r²SCAN+SOC predicts that Hg substituting for Al in AuAlS2 [C2/c] (25% Hg) has a calculated largest energy gap near the Fermi level of 0.739 eV and a calculated HOMO-LUMO gap of 0.000 eV. B3LYP predicts that a Na atom occupying a Ga lattice site (site 1 of 3) in Ga7Te10 [R32, No. 155] (sublattice concentration 1/14) has a calculated largest energy gap near the Fermi level of 1.595 eV and a calculated HOMO-LUMO gap of 1.595 eV. TASK gives ScZn3AlO6 [R3m, No. 160] a calculated largest energy gap near the Fermi level of 3.581 eV and a calculated HOMO-LUMO gap of 3.581 eV. HSE predicts that a neutral P-on-Al antisite defect in Ga3Al2P3Sb2 [Cm, No. 8] (simulation box of 30 atoms) has a calculated largest energy gap near the Fermi level of 0.666 eV and a calculated HOMO-LUMO gap of 0.666 eV. HSE03 predicts that a N atom occupying an O lattice site in KAlC2O6 [R-3, No. 148] (dopant: N, 4.17%) has a calculated largest energy gap near the Fermi level of 3.538 eV, a calculated HOMO-LUMO gap of 3.538 eV, a net magnetic moment of the simulation cell (spin only) of 1 μ_B and a largest atomic spin magnetic moment of 0.461 μ_B. M05 predicts that a Fe atom occupying a Cu lattice site in wurtz-stannite Cu2CdSiS4 (sublattice concentration 1/8) (remark: doubtful) has a calculated largest energy gap near the Fermi level of 1.690 eV. When undoped Cu2CdSiS4 (wurtz-stannite, Pmn21) is measured, the band gap is 2.45 eV (300 K, indirect). DD-RSH-CAM gives epsilon-InSe a calculated largest energy gap near the Fermi level of 1.409 eV and a calculated HOMO-LUMO gap of 1.409 eV. As measured, it has a band gap of 1.31 eV (4 K, near-band-edge photoluminescence peak). HSE gives KNbO3 [Amm2, No. 38] a calculated largest energy gap near the Fermi level of 3.612 eV and a calculated HOMO-LUMO gap of 3.612 eV. N12 gives a Cl atom occupying a Se lattice site (site 1 of 6) in Cs2ZnP2Se6 [P-1, No. 2] (sublattice concentration 1/24) a calculated largest energy gap near the Fermi level of 1.227 eV and a calculated HOMO-LUMO gap of 0.292 eV. HSE predicts that Pb3SnS2Se2 [Pmm2, No. 25] has a calculated largest energy gap near the Fermi level of 0.422 eV and a calculated HOMO-LUMO gap of 0.422 eV. LDA gives a Ga atom occupying a Si lattice site in orthorhombic Ba2SiO4 [Pnma, No. 62] (sublattice concentration 1/4) a calculated largest energy gap near the Fermi level of 4.184 eV and a calculated HOMO-LUMO gap of 0.000 eV. HSE06+D3(BJ) predicts that a P atom occupying a Te lattice site in InSiTe3 [P-31m, No. 162] (sublattice concentration 1/18) has a calculated largest energy gap near the Fermi level of 0.631 eV and a calculated HOMO-LUMO gap of 0.000 eV. GGA-PBEsol predicts that a neutral vacant O site (next to 4 Cd and 2 Zn) in Cd3ZnO4 [Cmmm, No. 65] (simulation box of 32 atoms) has a calculated largest energy gap near the Fermi level of 0.207 eV and a calculated HOMO-LUMO gap of 0.207 eV. Experimentally, undoped Cd3ZnO4 (alloy, Fm-3m) has an optical gap of 2.8 eV. HSE predicts that Li substituting for Ge (site 3 of 5) in SnGe5S3Te3 [P1] (1 in 10) has a calculated largest energy gap near the Fermi level of 0.480 eV and a calculated HOMO-LUMO gap of 0.000 eV. HSE predicts that a neutral As-on-Ga antisite defect in InGaAl4As6 [P3m1, No. 156] (simulation box of 48 atoms) has a calculated largest energy gap near the Fermi level of 0.425 eV, a calculated HOMO-LUMO gap of 0.425 eV, a net magnetic moment of the simulation cell (spin only) of 0.000 μ_B and a largest atomic spin magnetic moment of 0.000 μ_B. PBE0 predicts that triclinic CaGe2O5 has a calculated largest energy gap near the Fermi level of 5.364 eV and a calculated HOMO-LUMO gap of 5.364 eV. HSE predicts that a P atom occupying an O lattice site (6-fold site) in A-type Y2O3 (sublattice concentration 1/18) has a calculated largest energy gap near the Fermi level of 2.543 eV, a calculated HOMO-LUMO gap of 1.036 eV and a net magnetic moment of the simulation cell (spin only) of 1 μ_B. Experimentally, undoped Y2O3 (cubic, Ia-3) has a band gap of 5.6 eV. DD-PBE0 gives a neutral Ba vacancy in Ba2PbB6O12 [R-3] (42-atom cell) a calculated largest energy gap near the Fermi level of 4.987 eV and a calculated HOMO-LUMO gap of 4.987 eV. HSE predicts that a Ga atom occupying a Mo lattice site (site 2 of 2) in Zn3Mo2O9 [P21/m, No. 11] (sublattice concentration 1/4) has a calculated largest energy gap near the Fermi level of 2.414 eV, a calculated HOMO-LUMO gap of 0.682 eV, a net magnetic moment of the simulation cell (spin only) of 3 μ_B and a largest atomic spin magnetic moment of 0.751 μ_B. rMS-RPBEl predicts that a neutral vacant S site in In3GaS3Se3 [R3, No. 146] (simulation box of 40 atoms) has a calculated largest energy gap near the Fermi level of 0.448 eV and a calculated HOMO-LUMO gap of 0.448 eV. HISS gives Ga7P2As2Sb3 [Cm, No. 8] a calculated largest energy gap near the Fermi level of 0.434 eV and a calculated HOMO-LUMO gap of 0.434 eV. B3PW91 predicts that a neutral F vacancy in Fr2AgGaF6 [Fm-3m] (30-atom cell) has a calculated largest energy gap near the Fermi level of 3.058 eV and a calculated HOMO-LUMO gap of 0.000 eV. r²SCAN gives a Te atom occupying a Br lattice site in CuH6N2Br [C2/c, No. 15] (dopant: Te, 25%) a calculated largest energy gap near the Fermi level of 2.004 eV and a calculated HOMO-LUMO gap of 0.043 eV. GW (G0W0 from PBEsol) predicts that YCuOSe [P4/nmm, No. 129] has a calculated largest energy gap near the Fermi level of 2.047 eV and a calculated HOMO-LUMO gap of 2.047 eV. In the lab, it shows an optical gap of 2.58 eV (polycrystal, bulk sample).